Calculated properties

PBEsol gives Al5 In1 N2 P4 (Pm) a ΔEf of -0.56 eV per atom.
SevenNet-0 (machine-learned potential) predicts that Sb2SSeTe (P21/m) has a ΔEf of -0.22 eV per atom.
PBEsol gives the Al4 Li5 (10-10) surface (P-3m1) (thickness t = 11.5 Å) a vacuum work function of 3.44 eV.
PBE+D4 predicts that a neutral Ga vacancy (site 2 of 2) in In3GaSe4 (P3m1) (48-atom cell) (remark: doubtful: the moment doesn't fit the electron count, so bands are partly filled on this k-mesh) has a theoretical gap between the highest occupied and lowest unoccupied levels of 0.000 eV.
HSEsol gives the cubic strontium fluoride (111) surface (thickness t = 16.6 Å) a conduction band minimum below the vacuum level of 1.07 eV.
rSCAN predicts that Bi1 Sb3 Se2 Te4 (Pm) has a theoretical smallest direct gap of 0.332 eV.
PBEsol+D3 predicts that a sheet of Sn4S4Te3Se (P3m1) (2 layers) has a cleavage energy Ecl of 0.52 J/m^2.
HSE06@PBE gives Al6 As1 P2 Sb3 (P31m) a theoretical band gap of 0.86 eV.
MACE-MPA-0+D3(BJ) (machine-learned potential) predicts that NaLiTaNbO6 (C2) has a ΔEf of -2.69 eV per atom.
PBEsol gives the (110) surface of Nb (Im-3m) (4.6 Å film) a DOS within ~0.2 eV of EF of 1.361 states/eV per atom.
HSE06@PBE predicts that InGaN2 (Pmc21) has a theoretical smallest direct gap of 1.376 eV. Measurements on In0.5Ga0.5N (alloy, wurtzite, P63mc) find a band gap of 1.75 eV (film, 295 K, optical absorption).
PBE predicts that the B20 ruthenium monosilicide (001) surface (thickness t = 7.1 Å) has a mean NN distance of 2.430 Å, a film thickness t from the outermost nuclear positions of 5.481 Å and a shortest interatomic distance d_min of 2.419 Å.